Computed values

According to DFT-HSE06, SrMgAg2In2 (P-3m1) (+3% shear strain between [1-100] and [0001]) (remark: without LO-TO splitting) has a top zone-centre optical mode of 181 1/cm.
At the DFT-HSE06 level, Ru3LuB (Pm-3m) (remark: without LO-TO splitting) shows a top zone-centre optical mode of 536 1/cm.
At the DFT-r2SCAN level, BAl2N3 (Cc) (-2% (100) biaxial strain) (remark: without LO-TO splitting) shows a top zone-centre optical mode of 898 1/cm.
According to DFT-HSE06, BiSc2NaO6 (R3) (external pressure of 16 GPa) (remark: without LO-TO splitting) has a top zone-centre optical mode of 730 1/cm.
According to DFT-r2SCAN, NaMoTl2F6 (Fm-3m) (remark: without LO-TO splitting) has a top zone-centre optical mode of 532 1/cm.
According to DFT-r2SCAN, PdAlTe4 (C2/m) (-0.8% biaxial strain in the (001) plane) (remark: without LO-TO splitting) has a top zone-centre optical mode of 278 1/cm.
According to DFT-PBEsol, YGa3 (Pm-3m) (remark: without LO-TO splitting) has a top zone-centre optical mode of 212 1/cm.
According to DFT-PBEsol, CaMg2Sb2 (P-3m1) (remark: without LO-TO splitting) has a top zone-centre optical mode of 244 1/cm.
At the PET-MAD-S 1.6 (machine-learned potential) level, double perovskite Ba2ScTaO6 (Fm-3m) (remark: without LO-TO splitting) shows a top zone-centre optical mode of 792 1/cm.
According to HSE06+D3(BJ), 3R-niobium disulfide (+0.5% (0001) biaxial strain) (remark: without LO-TO splitting) has a top zone-centre optical mode of 411 1/cm. In the lab, unstrained NbS2 (3-layer polytype, R3m) shows a highest zone-centre phonon of 450 cm⁻¹ (Raman spectroscopy).
At the PET-MAD-S 1.6 (machine-learned potential) level, SnZnCu2Se3Te (Cm) (-2.4% (001) biaxial strain) (remark: without LO-TO splitting) shows a top zone-centre optical mode of 222 1/cm.
According to DFT-PBEsol, Ag8SeF6 (R-3) (remark: without LO-TO splitting) has a top zone-centre optical mode of 312 1/cm.
At the DFT (LDA) level, MnGa2Se4 (I-4) (remark: without LO-TO splitting) shows a top zone-centre optical mode of 255 1/cm. As measured, MnGa2Se4 (I-4) has a highest zone-centre phonon of 255.3 cm⁻¹ (single crystal, 295 K, polarised Raman).
According to MACE-MPA-0 (machine-learned potential), CuPdPtHf (I-4m2) (+1.6% (001) biaxial strain) (remark: without LO-TO splitting) has a top zone-centre optical mode of 163 1/cm.
According to BEEF-vdW, NbHf (Fd-3m) (remark: without LO-TO splitting) has a top zone-centre optical mode of 161 1/cm.
According to rVV10, scandium oxybromide (Imma) (remark: without LO-TO splitting) has a top zone-centre optical mode of 559 1/cm.
According to DFT-r2SCAN, Pd5V (Cmmm) (remark: without LO-TO splitting) has a top zone-centre optical mode of 221 1/cm.
According to DFT-r2SCAN, HfTi3Si2C6 (P3m1) (remark: without LO-TO splitting) has a top zone-centre optical mode of 812 1/cm.
According to DFT-r2SCAN, NiCr2 (Fd-3m) (remark: without LO-TO splitting) has a top zone-centre optical mode of 324 1/cm.
At the HSEsol level, FeCo2Si (Fm-3m) (-3.6% [001] uniaxial strain, lateral dimensions fixed) (remark: without LO-TO splitting) shows a top zone-centre optical mode of 369 1/cm.
According to DFT-PBEsol, FeSi-type ruthenium monosilicide (P213) (-2% (111) biaxial strain) (remark: without LO-TO splitting) has a top zone-centre optical mode of 468 1/cm.
At the MACE-MPA-0 (machine-learned potential) level, ordered BaCaSi0.5Ge0.5Te4 (Pm) (remark: without LO-TO splitting) shows a top zone-centre optical mode of 350 1/cm.
At the DFT-r2SCAN level, Ag5Cu2 (C2/m) (cell parameters taken from Pt2Ag5) (remark: without LO-TO splitting) shows a top zone-centre optical mode of 155 1/cm.
According to PET-MAD-S 1.6 (machine-learned potential), W5Nb2 (R-3m) (+0.5% (0001) biaxial strain) (remark: without LO-TO splitting) has a top zone-centre optical mode of 206 1/cm.
According to DFT-PBEsol, Li3P (Pm-3n) (remark: without LO-TO splitting) has a top zone-centre optical mode of 592 1/cm.
According to DFT-r2SCAN, ordered Sn0.25Ge0.75 (P-4m2) (remark: without LO-TO splitting) has a top zone-centre optical mode of 261 1/cm.
According to DFT-r2SCAN, Ge3Si11 (R3m) (+2.4% uniaxial strain along [1-100], other dimensions held) (remark: without LO-TO splitting) has a top zone-centre optical mode of 496 1/cm.
At the GFN1-xTB (tight binding) level, ordered Si0.5Ge0.5 (Fmmm) (external pressure of 2 GPa) (remark: without LO-TO splitting) shows a top zone-centre optical mode of 466 1/cm. As measured, Si0.5Ge0.5 (diamond-type random alloy, Fd-3m) has a highest zone-centre phonon of 490 cm⁻¹ (film, 300 K, Raman scattering).
At the DFT-r2SCAN level, Ag2GeSe2Te (Imm2) (remark: without LO-TO splitting) shows a top zone-centre optical mode of 282 1/cm.
According to DFT-HSE06, TaZrSi (Imma) (remark: without LO-TO splitting) has a top zone-centre optical mode of 422 1/cm.
According to DFT-r2SCAN, ZrLaBa2O6 (C2/m) (-0.8% [010] uniaxial strain) (remark: without LO-TO splitting) has a top zone-centre optical mode of 682 1/cm.
At the DFT-PBEsol level, GaLaSe2 (P21) (+3% (001) biaxial strain) (remark: without LO-TO splitting) shows a top zone-centre optical mode of 211 1/cm.